Compound & Symmetry & Case & observed & Method & Remark & Atomic volume [A^3/atom] \\
\hline
orthorhombic indium gallium aluminum antimonide In2Ga2AlSb5 & C222_1 & (001) biaxial strain, ε = -0.5% & - & PET-OMat-S (machine-learned potential) & - & 32.4 \\
Y2TaCo2 & Immm & - & - & r2SCAN & - & 19.2 \\
thoreaulite (Ta2SnO6) & - & - & Ta2SnO6 (Cc): volume = 12.85 Å³/atom (diffraction) & HSE06 & - & 13.0 \\
chalcopyrite AgGaS2 & I-42d & +2% [100] uniaxial strain & unstrained AgGaS2 (I-42d): volume = 21.15 Å³/atom (diffraction) & r2SCAN & - & 21.6 \\
trigonal In4Al2NAs5 & P3m1 & - & - & r2SCAN & - & 24.2 \\
monoclinic InSbSTe2 & Cm & - & - & PET-MAD-S 1.6 (machine-learned potential) & - & 30.1 \\
hexagonal manganese germanide Mn3Ge & P6_3/mmc & - & - & r2SCAN & doubtful & 13.8 \\
cubic barium cobalt molybdenum oxide Ba2CoMoO6 & Fm-3m & - & volume = 13.22 Å³/atom (diffraction) & LDA & - & 12.5 \\